r2SCAN+rVV10 gives LiAg3Te (P4/nmm) a volume of 20.6 Å³ per atom.
DFT-r2SCAN gives Ba4SrO5 (I4/m) a volume of 20.5 Å³ per atom.
r2SCAN+rVV10 predicts that BeSiS3 (P42/mnm) has a volume of 18.6 Å³ per atom.
r2SCAN+D4 predicts that PtBi2 (P31m) has a volume of 26.2 Å³ per atom. Experiment gives PtBi2 (Pa-3) a volume of 25.08 Å³/atom (diffraction).
HSE06+D3 gives HgB2Se2 (R-3m) a volume of 18.0 Å³ per atom.
DFT-r2SCAN predicts that AgZnSb (P-43m) has a volume of 20.7 Å³ per atom.
DFT-r2SCAN predicts that YMnGa (Pnma) has a volume of 20.5 Å³ per atom.
DFT-r2SCAN gives CaGa6As6 (R-3m) a volume of 22.9 Å³ per atom.